DFT results

At the PBEsol level, rhombohedral FeCoF6 (R-3, no. 148) shows a lowest optical phonon at the zone centre (negative if imaginary) of 89.61 cm⁻¹.
At the RPA@r²SCAN level, triclinic Ba2HfBiO6 (P-1, no. 2) shows a formation energy of -2.75 eV/atom.
According to HSE06, tetragonal La3RhTe2 (I4/mmm, no. 139) has a volume of 32.0 Å³/atom.
According to MACE-MPA-0 (machine-learned potential), tetragonal V3Co2Pt (P4/mmm, no. 123) has a volume of 12.7 Å³/atom.
According to HSE06, monoclinic Ba2Cu2Te2Se (C2/m, no. 12) has a mean distance from the Cu site to its 4 nearest neighbours of 2.803 Å.
At the r²SCAN+D3(BJ) level, trigonal Bi4As2O3 (P-3m1, no. 164) shows a density of 9.371 g/cm³, a mean distance to the nearest neighbour of 2.543 Å, a lattice constant a of 3.859 Å, a lattice constant c of 14.20 Å and a mean distance from the O site to its first shell of neighbours of 2.492 Å.
At the r2SCAN level, monoclinic ordered Cd0.2Zn0.8Se0.4Te0.6 (C2/m, no. 12) (external pressure of 1.5 GPa) shows a volume of 22.5 Å³/atom.
Measurements on YNi3 (R-3m) find a saturation moment per atom of 0.04 μB. According to WC, rhombohedral YNi3 (R-3m, no. 166) has a magnetic moment of 0.06 μB/atom.
At the PET-OMAD-S+D3(BJ) (machine-learned potential) level, orthorhombic AuS2Cl (C2221, no. 20) (uniaxial strain ∥ [100]: -1%) shows an energy relative to the unstrained cell of 0.789 meV/atom and a uniaxial stress, positive in tension of -1.128 GPa.
At the HSE06 level, Nb3VSi2Sn2 (P-6m2) shows a formation energy of -0.24 eV/atom.
In the lab, unstrained Ba2In2O5 (Ima2) shows a volume of 16.97 Å³/atom (diffraction). According to PBEsol, Ba2In2O5 (Ima2) (+1% uniaxial strain along [010]) has a volume of 16.9 Å³/atom.
According to HSE06+D3, C14H14N4O4 (P-1) (at 1 GPa) has a lattice constant a of 4.609 Å, a lattice constant b of 8.523 Å, a lattice constant c of 8.757 Å, a density of 1.573 g/cm³, a mean distance to the nearest neighbour of 1.134 Å and a shortest distance from H to its first shell of neighbours of 1.038 Å.
In experiments on Np (Pnma), the volume is 19.22 Å³/atom (diffraction). At the PBEsol level, cubic neptunium (Np) (Im-3m, no. 229) shows a volume of 16.9 Å³/atom.
According to MS-PBEl, rhombohedral Mg2Fe3Ga (R-3m, no. 166) has a formation energy of -0.04 eV/atom.
At the r2SCAN level, Cs2CdPbO4 (P1) shows an electron effective mass of 0.38 m_e.
In experiments on CO2 (Pa-3) at ambient pressure, the volume is 14.82 Å³/atom (150 K, diffraction). At the LDA level, rhombohedral carbon dioxide (CO2) (R-3c, no. 167) (external pressure of 4 GPa) shows a volume of 10.4 Å³/atom.
According to r2SCAN, Zr4ZnCdO (P-1) has a lattice constant a of 5.987 Å, a lattice constant b of 6.730 Å, a lattice constant c of 6.993 Å, a density of 7.166 g/cm³ and a mean distance to the nearest neighbour of 2.378 Å.
According to DD-RSH-CAM, C17H22B10 (P-1) (at 1.5 GPa) has a calculated band gap of 3.44 eV.
At the rigid-ion Morse (force field) level, cubic perovskite barium zirconate (-1% equibiaxial strain in (110)) shows an energy relative to the unstrained cell of 3.248 meV/atom and a mean in-plane stress, positive in tension of -3.584 GPa.
At the HSE06 level, tetragonal Na2TlPO4 (I-42m, no. 121) shows a calculated band gap of 4.77 eV.
At the PBEsol level, cubic Mn3FeNi12 (Im-3m, no. 229) shows a calculated band gap of 0.00 eV.
According to r2SCAN, tetragonal WRh2Al (P4/mmm, no. 123) (+2% (100) biaxial strain, out-of-plane dimension fixed) has a mean distance to the nearest neighbour of 2.648 Å, a shortest distance from W to its first shell of neighbours of 2.772 Å and a longest distance from W to its first shell of neighbours of 2.878 Å.
According to PBEsol+DMFT, RhBiSe (P213) (at 3 GPa) has a largest lasting moment of a d shell in the paramagnet of 0.031 μB and a largest instantaneous moment of a d shell of 1.162 μB.
At the PBEsol level, hexagonal TiVInC (P63mc, no. 186) shows a lowest optical phonon at the zone centre (negative if imaginary) of 67.51 cm⁻¹.